First-principles data

When monoclinic Al<sub>2</sub>InAs<sub>2</sub>Sb (Cm) is calculated with r²SCAN, the longitudinal speed of sound in a polycrystal is 4.888 km/s, the transverse speed of sound in a polycrystal is 2.769 km/s and the elastic Debye temperature is 306.9 K.
We ran r²SCAN on monoclinic La<sub>4</sub>SeS<sub>3</sub>O<sub>4</sub> (Cm) (under 4 GPa) and found that its longest distance from Se to its first shell of neighbours is 2.218 Å and its change in volume is -3.942 %.
When trigonal InCuCo<sub>3</sub>Sb (P3m1) is calculated with N12, the volume is 13 Å³ per atom.
When hexagonal ZnTe (P6<sub>3</sub>/mmc) (under 2 GPa) is calculated with GGA-PBEsol, the volume is 27 Å³ per atom. Measurements on ZnTe (F-43m) at ambient pressure find a volume of 28.22 Å³/atom (diffraction).
We ran SevenNet-l3i5+D3(BJ) (machine-learned potential) on tetragonal TiAlNaSe<sub>4</sub> (I-4) and found that its formation energy is -0.9 eV per atom.
We ran PET-OMat-S (machine-learned potential) on orthorhombic Cu<sub>2</sub>SrO<sub>3</sub> (Pmmn) (uniaxial [001] strain of -2%) and found that its energy relative to the unstrained cell is 1.680 meV/atom and its uniaxial stress, positive in tension is -1.957 GPa.
When tetragonal Lu<sub>2</sub>Pb<sub>2</sub>O<sub>5</sub> (P4/mmm) is calculated with GGA-PBEsol (remark: doubtful: the cell is unstable against strain in DFT), the elastic constant C11 is 108.3 GPa, the elastic constant C12 is 197.0 GPa, the elastic constant C13 is 76.79 GPa, the elastic constant C33 is 130.8 GPa and the elastic constant C44 is 22.91 GPa.
When tetragonal Cd<sub>4</sub>Fe<sub>5</sub>Mn (P4/mmm) (same cell size and shape as MnFe<sub>5</sub>Ga<sub>4</sub>) is calculated with r²SCAN, the density of states within about 0.2 eV of the Fermi level is 0.488 states/eV per atom, the spin polarisation near the Fermi level is -29.13 % and the largest spin moment on one atom is 2.471 μB.
We ran GGA-PBEsol on distorted-rutile NbO<sub>2</sub> (I4<sub>1</sub>/a) (+1% biaxial strain parallel to (001)) and found that its theoretical band gap is 0.3 eV. Measurements on unstrained NbO2 (I41/a) find a band gap of 0.88 eV.
We ran SevenNet-0 (machine-learned potential) on tetragonal ZnNi<sub>9</sub>P<sub>2</sub> (P4/mmm) and found that its formation energy is -0.2 eV per atom.
When Y5Ti3N8 (R-3m) is calculated with HSE, the theoretical band gap is 0.0 eV.
We ran HSE on monoclinic Nb<sub>13</sub>LiO<sub>33</sub> (C2/m) (under +2.25% shear between [100] and [010]) (remark: doubtful: the cells may differ in a second way, such as a distortion that only some of them made, so their differences needn't come from the stated change) and found that its electron effective mass is 0.85 electron masses.
We ran PBEsol+DMFT on tetragonal Rh<sub>2</sub>Ir<sub>3</sub> (I4/mmm) and found that its largest lasting moment of a d shell in the paramagnet is 0.089 μB, its largest instantaneous moment of a d shell is 1.300 μB and its mass enhancement of the quasiparticles is 1.072.
When Sr2BiTaO6 (Fm-3m) is calculated with SCAN, the hole mass (harmonic mean over directions) is 0.335 m_e.
When tetragonal PbNa<sub>2</sub>SiSe<sub>4</sub> (I-42m) is calculated with GGA-PBEsol, the lowest optical phonon at the zone centre (negative if imaginary) is 24.70 cm⁻¹, the mean electronic relative permittivity is 6.400, the onset of strong absorption (10 per μm) is 1.696 eV, the refractive index at 589 nm is 1.584, the refractive index at 193 nm is 2.083 and the extinction coefficient at 193 nm is 1.331.
When Mn2CoSi3 (Cmmm) (+1.5% uniaxial strain along [100]) is calculated with r²SCAN (remark: doubtful: the average over energy may be far from the value at the Fermi level itself, and can even change the other way), the density of states within about 0.4 eV of the Fermi level is 0.364 states/eV per atom.
We ran HSE on monoclinic Al<sub>4</sub>GaInSb<sub>4</sub>As<sub>2</sub> (Cm) and found that its formation energy is -0.3 eV per atom.
When trigonal Mg<sub>2</sub>GeO<sub>4</sub> (P-3m1) is calculated with rigid-ion Morse (force field), the bulk modulus is 108 GPa. In experiments on Mg2GeO4 (Pnma), the bulk modulus is 124.6 GPa (powder, synchrotron XRD in a diamond-anvil cell).
When tetragonal NiPtGeSi (P4mm) is calculated with HSE (remark: doubtful: it includes the strain energy of another functional's geometry), the formation energy is -0.4 eV per atom.
We ran rev-vdW-DF2 on Pb4Bi4Se5Te5 (Pm) (+0.8% biaxial strain in the (001) plane) and found that its energy relative to the unstrained cell is 0.743 meV/atom and its mean in-plane stress, positive in tension is 0.524 GPa.
When CaCoSn2 (P4/nmm) (at 6 GPa) is calculated with r2SCAN+rVV10, the density of states within about 0.2 eV of the Fermi level is 0.620 states/eV per atom.
We ran HSE on trigonal Si<sub>3</sub>NbHf<sub>2</sub>N<sub>6</sub> (P3m1) and found that its theoretical band gap is 0.0 eV.
We ran GGA-PBEsol on orthorhombic Ag<sub>4</sub>Au (Immm) (remark: without LO-TO splitting) and found that its highest zone-center phonon is 166 cm⁻¹.
We ran r²SCAN on orthorhombic V<sub>10</sub>SrO<sub>15</sub> (Cmce) (uniaxial [010] strain of +2%) and found that its energy relative to the unstrained cell is -47.34 meV/atom.